Calculated properties

Calculations on ordered Ge0.75Si0.25 in No. 115 with r2SCAN yield a density of 4.63 g/cm^3, an energy relative to the most stable decomposition products of 8 meV per atom and a cohesive energy of the solid of 4.07 eV atom⁻¹.
Calculations on Pt3NiW2 in No. 25 with r2SCAN yield a volume of 14.5 A^3/atom.
With r2SCAN, we obtain for barium digermanate in No. 64 an E_form of -2.24 eV atom⁻¹.
Calculations on Tc4Zr5 in No. 217 with r2SCAN yield a density of 8.56 g/cm^3, an energy relative to the most stable decomposition products of 7 meV per atom, a cohesive energy of the solid of 6.31 eV atom⁻¹ and an electronic DOS g(EF) of 0.71 per eV per atom.
With rev-vdW-DF2, we obtain for TiNb2WO10 in P21/m a density of 5.00 g/cm^3 and an energy relative to the most stable decomposition products of 44 meV per atom.
With r2SCAN+U, we obtain for AlFeCa2O6 in No. 14 a largest atom-resolved magnetic moment of 2.69 μ_B, a μ0M of 0.00 T and an energy by which FM order is favored over the best competing order of -10 meV per magnetic atom.
With r2SCAN+rVV10, we obtain for B3C2N5 in P3m1 an E_form of -0.51 eV atom⁻¹.
Calculations on AlZn2Cd2LiS6 in No. 1 with r2SCAN+rVV10 yield a net magnetization of 0.00 μB per atom.
Calculations on Au2TaTi2B4 in No. 11 with r2SCAN yield a density of 11.26 g/cm^3, an energy relative to the most stable decomposition products of 84 meV per atom, a cohesive energy of the solid of 6.19 eV atom⁻¹ and an electronic DOS g(EF) of 0.42 per eV per atom.
With r2SCAN, we obtain for CoMn3V4 in No. 166 an E_form of -0.15 eV atom⁻¹.
Calculations on interstitial N in NaAl3 in P63/mmc with r2SCAN yield a binding energy Eb of one inserted N atom of 1.44 eV, a relaxation volume of one N interstitial of 3.0 Å³ and a net spin moment change of the simulation cell after inserting one nitrogen atom of 0.00 μ_B.
With r2SCAN, we obtain for AlGaTlRbS4 in No. 15 an E_form of -1.16 eV atom⁻¹.
Calculations on full-Heusler FeCo2Si with r2SCAN yield a volume of 10.9 A^3/atom.
With r2SCAN+U, we obtain for WO3 in I41md an E_form of -2.16 eV atom⁻¹. Experimentally, WO3 (monoclinic, P21/c) has a formation enthalpy of -842.7 kJ/mol (298 K).
With PBEsol, we obtain for ZnMn6B6 in No. 65 (remark: the magnetic order is undecided) a largest atom-resolved magnetic moment of 1.57 μ_B, a μ0M of 0.00 T, an absolute DOS spin polarization at EF of 0.00 % and an energy by which FM order is favored over the best competing order of -1 meV per magnetic atom.
Calculations on ordered Mg0.75Zn0.25Te in No. 31 with HSE06 yield a computed direct band gap of 2.98 eV, a computed E_gap with SO coupling of 2.68 eV, a density of 4.13 g/cm^3 and an energy relative to the most stable decomposition products of 9 meV per atom.
Calculations on D03 Fe3Ge with r2SCAN yield a largest atom-resolved magnetic moment of 2.71 μ_B, a μ0M of 1.76 T, an absolute DOS spin polarization at EF of 46 % and an energy by which FM order is favored over the best competing order of 96 meV per magnetic atom. Experiment gives it a saturation moment per atom of 1.323 μB (saturation magnetisation). Experiment gives Fe3Ge (Pm-3m) an ordered moment of 2.2 μB (for Fe, by magnetisation measurements).
Calculations on CuSO4 in Pnma with r2SCAN+rVV10 yield an incompressibility of 77 GPa.
With HSE06, we obtain for Sr3C2N4Te in No. 58 a computed direct band gap of 3.17 eV and a density of 3.73 g/cm^3.
Calculations on W3ReN8 in P-6m2 with r2SCAN yield an E_form of -0.18 eV atom⁻¹.
With HSE06, we obtain for chalcopyrite In0.5Ga0.5Sb a computed direct band gap of 0.47 eV, a computed E_gap with SO coupling of 0.23 eV, a density of 5.59 g/cm^3 and an energy relative to the most stable decomposition products of 7 meV per atom. Experiment gives In0.5Ga0.5Sb (alloy, F-43m) a band gap of 0.34 eV.
With r2SCAN, we obtain for the (001) surface of stannite-type CZGeS (remark: may be polar) a surface formation energy of 1.30 J/m².
With r2SCAN, we obtain for the (110) surface of AlCu2Er6 in No. 71 a surface formation energy of 1.29 J/m².
With r2SCAN, we obtain for Ba3CoTa2O9 in P-3m1 (remark: the magnetic order is undecided) a net magnetization of 0.00 μB per atom. In experiments on it, the saturation moment per atom is 0.1033 μB (hexagonal (trigonal) triple perovskite, powder, 2.1 K, magnetisation isotherm).
With r2SCAN, we obtain for a neutral Se monovacancy in WLi3Cs2As3Se in No. 7 (μ_Se at the Se-rich limit) an energy of formation of 3.82 eV.
With r2SCAN, we obtain for Rh11Gd5 in No. 156 (remark: the magnetic order is undecided) a net magnetization of 2.18 μB per atom.
Calculations on GaHoPO in No. 194 with r2SCAN yield a volume of 17.5 A^3/atom.
Calculations on W2CdCaO8 in No. 82 with HSE06 yield a computed direct band gap of 4.75 eV.
With a learned potential, in random cells that it relaxed and DFT didn't, we obtain for ordered Cd0.0625Zn0.9375 in No. 187 (pair: Cd Zn) an E_ord (MLIP energies, cells relaxed with the MLIP and not DFT) of -3 meV per atom.
With HSE06, we obtain for Ca5Bi2Mg2TeI6 in P3m1 an E_form of -1.45 eV atom⁻¹.
With r2SCAN+rVV10, we obtain for Hg3Ge17 in Fd-3m an incompressibility of 67 GPa.
With r2SCAN, we obtain for Hf6Y5La2N15 in No. 8 an E_form of -1.89 eV atom⁻¹.